crystal & symmetry & case & method & remark & result & experimental value \\
\hline
V$_{2}$Ti$_{3}$Si$_{4}$ & No. 14 & +1.5% biaxial strain parallel to (001) & DFT (r2SCAN) & - & distance from V to its farthest first-shell neighbor 2.691 Å; strain along the (001) plane normal -0.686 % & - \\
In$_{4}$HgS$_{3}$ & No. 13 & - & hybrid DFT (HSE06) & - & near-Fermi-level density of states (DOS, window half-width ≈ 0.4 eV) 0.228 states/eV per atom & - \\
WPd$_{3}$Cu$_{2}$ & No. 123 & -1% biaxial strain parallel to (001) & DFT (r2SCAN) & - & near-Fermi-level density of states (DOS, window half-width ≈ 0.2 eV) 0.552 states/eV per atom; ΔE vs. the undeformed cell 1.628 meV per atom; mean in-plane stress σ$_{∥}$ (positive = tensile) -2.053 GPa & - \\
ZrNbTi$_{2}$V$_{2}$Ru$_{2}$ & No. 115 & - & r2SCAN+D3(BJ) & - & average volume per atom 15.7 A^3/atom & - \\
Ni3Mg & I4/mmm & - & DFT (LDA) & - & near-Fermi-level density of states (DOS, window half-width ≈ 0.2 eV) 1.322 states/eV per atom; average v$_{F}$ 1.623 10⁵ m/s; spin polarization near the Fermi level -48.90 %; maximum site-projected spin moment 0.361 μ_B & - \\
KZnCoH$_{6}$ & No. 149 & P = 5 GPa & DFT (r2SCAN) & - & reciprocal of the direction-averaged inverse hole effective mass 1.385 m_e & - \\
MnCu$_{2}$Ga & No. 225 & initial space group I4/mmm & MACE-MPA-0 (machine-learned potential) & - & heat of formation -0.05 eV atom⁻¹ & - \\
Au5In2Sn & I4/mmm & - & DFT-PBEsol & - & heat of formation -0.08 eV atom⁻¹ & - \\
Mn$_{2}$Co$_{3}$NiAu$_{2}$N & No. 42 & -0.75% biaxial strain parallel to (001) & DFT-PBEsol & - & average volume per atom 11.5 A^3/atom & - \\
Pb$_{2}$Si$_{6}$C$_{7}$Ge & No. 160 & - & PET-OMAD-S (machine-learned potential) & - & average volume per atom 13.2 A^3/atom & - \\
Al$_{2}$SSe$_{2}$ & No. 109 & P = 2 GPa & DFT-PBEsol & - & electron band mass 0.36 m_e & - \\
cubic perovskite BaNbO3 & Pm-3m & +0.5% biaxial strain in the (111) plane & DFT (r2SCAN) & - & average volume per atom 13.9 A^3/atom & unstrained BaNbO3 (Pm-3m): volume 13.18 Å³/atom (diffraction) \\
TiVPtS$_{6}$ & No. 8 & -1% biaxial strain parallel to (010) & r2SCAN+D3(BJ) & - & average volume per atom 18.3 A^3/atom & - \\
LuAgTeSe & No. 10 & - & DFT-PBEsol & - & average volume per atom 24.7 A^3/atom & - \\
CsK2I3 & P-3m1 & - & G0W0+BSE & - & index of refraction at 589 nm (excitons included) 1.743 & - \\
PtAgCu$_{6}$ & No. 123 & - & BEEF-vdW & - & average volume per atom 13.6 A^3/atom & - \\
Sc2Ru3Co & R-3m & -1% uniaxial strain along [0001] & PBEsol+DMFT & - & largest lasting magnetic moment of any d shell in the paramagnetic regime 0.373 μ_B; max. instantaneous d moment 1.524 μ_B; mass enhancement m*/m 1.349 & - \\
MnGeSe$_{4}$ & No. 12 & FM ordering & rVV10 & - & lattice parameter along the a axis 12.88 Å; lattice constant b 3.664 Å; c lattice constant 6.464 Å; theoretical density 5.569 g cm⁻³; average nearest-neighbor distance 2.518 Å; angle β between the conventional lattice vectors a and c 119.9 ° & - \\
barium iridate & No. 194 & - & DFT (r2SCAN) & - & lattice parameter along the a axis 5.766 Å; c lattice constant 5.071 Å; theoretical density 8.588 g cm⁻³; average nearest-neighbor distance 2.198 Å & BaIrO3 (5H, C2/m): density 9.08 g/cm³ (crystallographic density) \\
LaClAt$_{2}$ & No. 160 & - & r2SCAN+rVV10 & - & reciprocal of the direction-averaged inverse hole effective mass 0.518 m_e & - \\
Ca$_{2}$TaIr$_{4}$Si$_{3}$ & No. 115 & - & DFT (r2SCAN) & - & near-Fermi-level density of states (DOS, window half-width ≈ 0.2 eV) 0.551 states/eV per atom; Hill shear modulus 64.18 GPa; E$_{VRH}$ 170.0 GPa; C11 221.8 GPa; C12 143.8 GPa; C13 117.6 GPa & - \\
C3H5ClN2Se & P21/c & - & r2SCAN+rVV10 & - & average volume per atom 12.5 A^3/atom & - \\
Ti$_{2}$NbAl$_{5}$ & No. 139 & shear strain of +4.5% between the [100] and [001] directions & BEEF-vdW & - & near-Fermi-level density of states (DOS, window half-width ≈ 0.2 eV) 0.636 states/eV per atom & - \\
VSeS & Pm & - & BEEF-vdW & - & near-Fermi-level density of states (DOS, window half-width ≈ 0.4 eV) 0.524 states/eV per atom; spin polarization near the Fermi level -10.13 %; maximum site-projected spin moment 0.853 μ_B & - \\
Cd4ZnSe3STe & C2 & Imm2 order with 40% unlike pairs & hybrid DFT (HSE06) & - & average volume per atom 28.1 A^3/atom & - \\
PdSiTe & No. 29 & - & PET-MAD-S 1.6 (machine-learned potential) & - & B$_{0}$ 100 GPa & - \\
CrSn2O6 & P42/mnm & - & DFT (r2SCAN) & - & lattice parameter along the a axis 4.644 Å; c lattice constant 9.391 Å; theoretical density 6.321 g cm⁻³; average nearest-neighbor distance 1.951 Å; shortest O–X distance (X in the first shell) 1.909 Å; distance from O to its farthest first-shell neighbor 2.087 Å & - \\
PbSn$_{2}$ZnS$_{4}$ & No. 10 & - & DFT (r2SCAN) & - & ⟨d⟩ from the S site to its 6 NNs 2.851 Å & - \\
vanadium dioxide & No. 42 & cell parameters taken from TaO$_{2}$ & HSE06+D3(BJ) & - & maximum site-projected spin moment 0.966 μ_B & - \\
C$_{14}$H$_{14}$N$_{4}$O$_{6}$ & No. 2 & - & DFT (r2SCAN) & doubtful: it includes the strain energy of another functional's geometry & heat of formation -0.41 eV atom⁻¹ & - \\
UAu$_{2}$ & No. 63 & - & DFT (r2SCAN) & - & net spin moment 0.98 μB/atom & - \\
In2Ga3N4Sb & R3m & - & DFT-PBEsol & - & near-Fermi-level density of states (DOS, window half-width ≈ 0.2 eV) 0.101 states/eV per atom & - \\